DFT results

With PET-OMat-S (machine-learned potential), we obtain for Pb2CdSn2S5 [R-3m] (remark: without LO-TO splitting) a highest optical phonon frequency at Γ of 230 cm^-1.
Calculations on C12H4F4Cl2O2 [P-1] (at a pressure of 2 GPa) with rVV10 (remark: without LO-TO splitting) yield a highest optical phonon frequency at Γ of 3147 cm^-1.
Calculations on Ag6Cu [R-3] with DFT (LDA) (remark: without LO-TO splitting) yield a highest optical phonon frequency at Γ of 199 cm^-1.
Calculations on C5F3BrOS [P2_1/c] with rVV10 (remark: doubtful: it relaxed to a cell whose proportions differ from the given one's by over 8%; without LO-TO splitting) yield a highest optical phonon frequency at Γ of 1742 cm^-1.
Calculations on TaAu5 [P-62m] with PET-OMat-S (machine-learned potential) (remark: without LO-TO splitting) yield a highest optical phonon frequency at Γ of 148 cm^-1.
Calculations on SrGaTaSe5 [C2/c] with MACE-MPA-0 (machine-learned potential) (remark: without LO-TO splitting) yield a highest optical phonon frequency at Γ of 246 cm^-1.
With PET-OMat-S (machine-learned potential), we obtain for Hg5Be2Te7 [R-3m] (remark: without LO-TO splitting) a highest optical phonon frequency at Γ of 284 cm^-1.
With SevenNet-0 (machine-learned potential), we obtain for NiCu15 [P-6m2] (remark: without LO-TO splitting) a highest optical phonon frequency at Γ of 240 cm^-1.
Calculations on Ir5Pd [Cmmm] with SevenNet-l3i5 (machine-learned potential) (remark: without LO-TO splitting) yield a highest optical phonon frequency at Γ of 186 cm^-1.
With ADP (force field), we obtain for TaCu5 [P4/mmm] (remark: without LO-TO splitting) a highest optical phonon frequency at Γ of 286 cm^-1.
Calculations on NaInAs [C2/m] with PET-MAD-S 1.6 (machine-learned potential) (remark: without LO-TO splitting) yield a highest optical phonon frequency at Γ of 206 cm^-1.
With PET-OMat-S (machine-learned potential), we obtain for Sr2PtNiO6 [R-3] (remark: without LO-TO splitting) a highest optical phonon frequency at Γ of 649 cm^-1.
Calculations on COS (carbonyl sulphide) [R3m] (at a pressure of 1 GPa) with PET-OMat-S+D3(BJ) (machine-learned potential) (remark: without LO-TO splitting) yield a highest optical phonon frequency at Γ of 2029 cm^-1. In the lab, COS (R3m) shows a highest zone-centre phonon of 2004 cm⁻¹ (film, 65 K, infrared transmission at normal incidence).
Calculations on C7H5As [Pc] with r²SCAN+D3(BJ)-ATM (remark: without LO-TO splitting) yield a highest optical phonon frequency at Γ of 3424 cm^-1.
Calculations on BaNiCu2 [R-3m] with DFT-PBEsol (remark: without LO-TO splitting) yield a highest optical phonon frequency at Γ of 244 cm^-1.
Calculations on Ag6ZnGa [P4/mmm] with PET-MAD-S 1.6 (machine-learned potential) (remark: without LO-TO splitting) yield a highest optical phonon frequency at Γ of 160 cm^-1.